Simulation summary

compound & space group & system & measured & theory & remark & result \\
\hline
BeZn2S3 & P3m1 & +2% biaxial strain in the (10-10) plane & - & PET-OMat-S+D3(BJ) (machine-learned potential) & - & E$_{strain}$ 6.622 meV atom⁻¹; half-trace of the in-plane stress tensor (compression negative) 2.979 GPa \\
TaWSi & P3m1 & - & - & PET-MAD-S 1.6 (machine-learned potential) & - & cell volume per atom 16.4 Å³/atom \\
chalcopyrite LiGaTe2 & I-42d & - & - & PBEsol & - & C$_{33}$ 41.47 GPa; C$_{44}$ 18.40 GPa; Voigt-Reuss-Hill Poisson ratio ν$_{VRH}$ 0.316; isotropic aggregate V$_P$ 3.132 km s⁻¹; polycrystalline shear wave velocity 1.626 km s⁻¹; Debye temperature from elastic constants 175.6 K \\
β′-AuZn & - & - & a = 3.19 Å (diffraction) & PBEsol & - & theoretical density 14.23 g/cm³; average nearest-neighbor distance 2.709 angstrom; lattice parameter along the a axis 3.129 angstrom; average of the 8 shortest interatomic distances from the Au site 2.709 angstrom \\
cubic BAs & F-43m & +2.4% biaxial strain in the (001) plane & - & GFN1-xTB (tight binding) & - & conduction-band effective mass 0.38 m0 \\
δ-AuSn & P63/mmc & +1.6% biaxial strain in the (11-20) plane, other dimensions held & - & PBEsol & - & average nearest-neighbor distance 2.849 angstrom; distance from gold to the closest atom in its first coordination shell 2.811 angstrom; distance from gold to the furthest atom in its first coordination sphere 2.892 angstrom \\
AgAlCuTi & P4mm & - & - & PBEsol & - & lattice parameter along the a axis 2.817 angstrom; lattice constant c 7.422 angstrom; theoretical density 6.945 g/cm³; average nearest-neighbor distance 2.636 angstrom \\
β-CuPd & - & (110)-plane biaxial strain: +3% & - & r2SCAN & doubtful & average DOS within approximately ±0.2 eV of the Fermi level 0.561 states/eV per atom \\
HfNNb & P4/nmm & constrained to the TaNbN lattice & - & PBE & - & average DOS within approximately ±0.2 eV of the Fermi level 0.681 states/eV per atom \\
ordered Mg$_{0.5}$Zn$_{0.5}$O & P4/mmm & [001]–[100] shear strain: +3% & - & r2SCAN & - & E$_{strain}$ 3.284 meV atom⁻¹; shearing stress (τ) 3.679 GPa \\
L12 Pt$_3$Y & Pm$\bar{3}$m & - & volume 16.84 Å³/atom (diffraction) & PET-OMAD-S (machine-learned potential) & - & cell volume per atom 16.7 Å³/atom \\
anti-NiAs-type NNb & - & (0001)-plane biaxial strain: -2% & NNb (Fm-3m): plasma energy 7.17 eV (film, 295 K, Drude-Lorentz fit to published optical spectra), plasma energy 10.6 eV (film, ellipsometry) & PBEsol & - & average DOS within approximately ±0.2 eV of the Fermi level 0.183 states/eV per atom; Fermi velocity averaged over the Fermi surface 4.555 10⁵ m/s; polarization-averaged intraband plasma energy 3.249 eV; ab-plane unscreened plasma frequency 3.049 eV; intraband plasma energy for polarisation parallel to the c axis 3.615 eV; direction-averaged resistivity scaling figure of merit (ρ$_{0λ}$) 23.16 10⁻¹⁶ Ω m² \\
A15 AuNb$_3$ & - & - & - & rSCAN & - & average DOS within approximately ±0.2 eV of the Fermi level 1.431 states/eV per atom \\
rocksalt SSc & Fm$\bar{3}$m & (111)-plane biaxial strain: +1% & - & PBEsol & - & bulk resistivity × MFP, basal plane 8.693 10⁻¹⁶ Ω m²; c-axis resistivity–mean free path product 8.630 10⁻¹⁶ Ω m²; E$_{strain}$ 1.755 meV atom⁻¹; half-trace of the in-plane stress tensor (compression negative) 1.559 GPa \\
SrB6 & Pm-3m & - & - & r2SCAN & - & cell volume per atom 10.5 Å³/atom \\
zinc-blende ZnS & F-43m & - & band gap 3.84 eV (β, zincblende) & r2SCAN & - & theoretical VBM–CBM gap 2.71 eV \\